Q: What does r2SCAN give for Pb2FeSnO6 in P4/mmm?
A: The net magnetic moment μ is 0.40 Bohr magnetons per atom.

Task: estimate the PET-MAD-S 1.6 (machine-learned potential) result for MnNi2Ge2 in Cmcm (-1% biaxial strain in the (100) plane).
Answer: average volume per atom 13.4 Å^3/atom

Task: estimate the r2SCAN result for CuIn2SnO6 in P-6m2 (-1% biaxial strain in the (0001) plane).
Answer: ε⊥ (normal to the (0001) plane) 1.081 %

Q: What does PBE0 give for Hf2TiO6 in Immm?
A: The calculated Eg^dir is 4.032 eV.

Task: estimate the optB88-vdW result for NbPt2Se6 in P-3m1.
Answer: density of states within about 0.2 eV of the Fermi energy 0.364 states/eV per atom

Q: What does GW (G₀W₀@LDA) give for B3 beryllium sulfide (-3% uniaxial strain along [001])?
A: The calculated Eg^dir is 7.166 eV.

Task: estimate the PET-OMAD-S (machine-learned potential) result for ordered Cd0.75Hg0.25Te in P3m1.
Answer: formation energy per atom -0.32 eV/atom

Task: estimate the WC result for LiLaPbP2 in Pmmm (remark: doubtful: it includes the strain energy of another functional's geometry).
Answer: formation energy per atom -0.75 eV/atom

Task: estimate the GFN1-xTB (tight binding) result for Ga4PAs2Sb in Amm2.
Answer: minimum optical phonon frequency ω_min at the Γ point (imaginary modes negative) 26.26 1/cm

Q: What does PET-MAD-S 1.6 (machine-learned potential) give for FeB-type YPt?
A: The average volume per atom is 22.0 Å^3/atom.

Q: What does HSE06+D3(BJ)-ATM give for tetragonal strontium titanate in I4/mcm (+2% uniaxial strain along [001])?
A: The calculated band gap is 3.49 eV.
When unstrained SrTiO3 (perovskite, I4/mcm) is measured, the band gap is 3.22 eV (single crystal, 8 K, photoluminescence).

Q: What does EAM (force field) give for CoAgCuAl in I-4m2 (-2% biaxial strain in the (001) plane)?
A: The energy difference ΔE with respect to the unstrained lattice is 4.448 meV atom⁻¹ and the ⟨σ∥⟩ (tension positive) is -2.537 GPa.

Q: What does PBEsol give for potassium tantalate in Pm-3m (-2.4% biaxial strain in the (001) plane) (remark: without LO-TO splitting)?
A: The highest optical phonon frequency at Γ is 630 1/cm.
In the lab, unstrained KTaO3 (Pm-3m) shows a highest zone-centre phonon of 546 cm⁻¹ (single crystal, 300 K, hyper-Raman scattering).

Task: estimate the r2SCAN result for Ga3AsSb2 in P3m1 (+3.6% uniaxial strain along [1-100]).
Answer: density of states within about 0.2 eV of the Fermi energy 0.024 states/eV per atom

Task: estimate the AM05 result for an atomically thin sheet of Ga2Sb2S3Te2Se.
Answer: harmonic average of the effective mass of holes over crystal directions 0.261 m_e

Q: What does BLYP give for TiVO4 in R-3m?
A: The net magnetic moment μ is 0.17 Bohr magnetons per atom.